First-principles data

Calculations on KCu$_{3}$S$_{2}$ (space group C2/m) with DFT-r2SCAN yield an atomic volume of 18 A^3/atom. When KCu3S2 (C2/m) is measured, the volume is 18.23 Å³/atom (diffraction). With PET-MAD (a learned potential that was trained on r2SCAN), at its own relaxed structure and not DFT's, we obtain for cubic BaZrO$_{3}$ (space group Pm$\bar{3}$m) an atomic volume of 15 A^3/atom. Experimentally, it has a volume of 14.73 Å³/atom (diffraction). Calculations on hexagonal TiB$_{2}$ with MS2 yield an atomic volume of 8 A^3/atom. In experiments on it, the volume is 8.55 Å³/atom (diffraction). With PBE+D3, we obtain for B11 ZrAg (space group P4/nmm) an atomic volume of 19 A^3/atom. In experiments on it, the volume is 19.85 Å³/atom (diffraction). Calculations on Heusler Cu$_{2}$NiSn with B3LYP yield an atomic volume of 15 A^3/atom. When Cu2NiSn (Fm-3m) is measured, the volume is 13.26 Å³/atom (diffraction). Calculations on Li$_{3}$N (space group P6/mmm) with MACE-MPA-0 (a learned potential that was trained on PBE), at its own relaxed structure and not DFT's yield an atomic volume of 11 A^3/atom. In the lab, it shows a volume of 11.36 Å³/atom (diffraction). With DFT-PBE, we obtain for rhombohedral Sb (space group R-3m) an atomic volume of 32 A^3/atom. As measured, Sb (R-3m) has a volume of 30.14 Å³/atom (diffraction). Calculations on monazite-type EuPO$_{4}$ with vdW-DF3-opt2 yield an atomic volume of 12 A^3/atom. As measured, EuPO4 (P21/c) has a volume of 11.57 Å³/atom (diffraction). Calculations on bertrandite (Be$_{4}$Si$_{2}$O$_{7}$(OH)$_{2}$) with AM05 yield an atomic volume of 9 A^3/atom. In experiments on Be4Si2O7(OH)2 (Cmc21), the volume is 8.94 Å³/atom (diffraction). Calculations on TiBe12 (space group I4/mmm) with DFT-r2SCAN yield an atomic volume of 9 A^3/atom. With RPBE, we obtain for half-Heusler TiPtSn (space group F-43m) an atomic volume of 21 A^3/atom. Measurements on it find a volume of 19.48 Å³/atom (diffraction). Calculations on B2 LaMg (space group Pm$\bar{3}$m) with PET-OMat (a learned potential that was trained on PBE), at its own relaxed structure and not DFT's yield an atomic volume of 31 A^3/atom. In the lab, LaMg (Pm-3m) shows a volume of 31.17 Å³/atom (diffraction). With revTPSS, we obtain for body-centered cubic Na an atomic volume of 37 A^3/atom. Experiment gives Na (Im-3m) a volume of 37.71 Å³/atom (5 K, diffraction). Calculations on chalcopyrite CuGaS$_{2}$ with r2SCAN-L yield an atomic volume of 19 A^3/atom. When it is measured, the volume is 18.72 Å³/atom (diffraction). With r2SCAN+rVV10, we obtain for tetragonal Mn2Sb (space group P4/nmm) an atomic volume of 18 A^3/atom. Experiment gives it a volume of 18.17 Å³/atom (diffraction). With revPBE, we obtain for RbBa$_{2}$P$_{5}$O$_{15}$ (space group Pc) an atomic volume of 17 A^3/atom. When it is measured, the volume is 14.94 Å³/atom (173 K, diffraction). Calculations on Ca$_{2}$MgSi$_{2}$O$_{7}$ (space group P$\bar{4}$2$_{1}$m) with BEEF-vdW yield an atomic volume of 13 A^3/atom. In the lab, it shows a volume of 12.93 Å³/atom (diffraction). Calculations on BeAl$_{6}$O$_{10}$ (space group P2$_{1}$/c) with DFT-PBEsol yield an atomic volume of 9 A^3/atom. With r2SCAN+D3, we obtain for tenorite (CuO) an atomic volume of 11 A^3/atom. As measured, it has a volume of 10.13 Å³/atom (diffraction). With r2SCAN+rVV10, we obtain for zinc-blende CdS (space group F-43m) an atomic volume of 25 A^3/atom. Experimentally, it has a volume of 24.81 Å³/atom (diffraction). With rev-vdW-DF2, we obtain for La3LuSe6 (space group Pnnm) an atomic volume of 27 A^3/atom. In the lab, it shows a volume of 26.68 Å³/atom (193 K, diffraction). With SCAN, we obtain for bcc Mo an atomic volume of 16 A^3/atom. In experiments on it, the volume is 15.58 Å³/atom (diffraction). Calculations on rock salt AgCl (space group Fm$\bar{3}$m) with revPBE yield an atomic volume of 23 A^3/atom. Measurements on AgCl (Fm-3m) find a volume of 21.33 Å³/atom (diffraction). With revTPSS, we obtain for rock salt YbSe (space group Fm$\bar{3}$m) an atomic volume of 24 A^3/atom. When YbSe (Fm-3m) is measured, the volume is 22.67 Å³/atom (diffraction).